Q: What does GW (G0W0 from PBE) give for ScBiAlGaO6 (R3)?
A: The theoretical band gap is 4.27 eV.

Task: estimate the DFT (PBE) result for the (010) face of NiCoSi2 (#31) (film 15.6 angstroms in thickness).
Answer: surface energy 2.56 J/m2

As measured, Ni (Fm-3m) has an ordered moment of 0.6 μB (fcc, for Ni, 0 K, neutron diffraction).
Q: What does DFT (PBE) give for fcc Ni?
A: The density of states at the Fermi level is 1.621 states/eV per atom, the mean Fermi velocity is 2.967 10⁵ m/s, the spin polarisation near the Fermi level is -80.25 % and the largest spin moment on one atom is 0.645 μB.

Task: estimate the DFT (PBE) result for a (11-20) film of Ta2CS (about 8 Å thick (on the ordered crystal's own axes)).
Answer: density of states within about 0.2 eV of the Fermi level 0.481 states/eV per atom

Task: estimate the DFT (LDA) result for a sheet of Sb2Te3 (R-3m) (1 layer).
Answer: electron affinity 4.36 eV

Task: estimate the AM05 result for the (11-20) surface of Cd2NF (R-3m) (6.9 Å film) (remark: doubtful).
Answer: density of states within about 0.2 eV of the Fermi level 0.209 states/eV per atom

Experiment gives HfSi (Pnma) a = 6.889, b = 3.772, c = 5.223 Å (diffraction, on the paper's own axes) and a density of 10.27 g/cm³ (FeB type).
Task: estimate the DFT (PBEsol) result for FeB-type HfSi (Pnma).
Answer: lattice constant a 6.837 Å, lattice constant b 3.767 Å, lattice constant c 5.211 Å, density 10.22 g/cm³, mean distance to the nearest neighbour 2.573 Å and shortest distance between two atoms 2.455 Å

Task: estimate the LDA+U result for a nanosheet of TiNiO2Br2 (#25) (1 ML) (remark: doubtful).
Answer: electron affinity 6.27 eV

Task: estimate the DFT (PBE) result for the (001) face of rock-salt YSb (film 12.2 angstroms in thickness).
Answer: work function 3.92 eV

Task: estimate the DFT (PBE) result for a nanosheet of Sn2Zr2S4TeSe3.
Answer: density of states within about 0.4 eV of the Fermi level 0.212 states/eV per atom

Q: What does GFN1-xTB (tight binding) give for Sn2Pb6Se3Te5 (#38)?
A: The volume is 27.3 Å³/atom.

Task: estimate the DFT (PBEsol) result for a thin film exposing the (001) face of Bi2GaIn (~15 Å thick, outermost Bi replaced by Sb).
Answer: work function 4.82 eV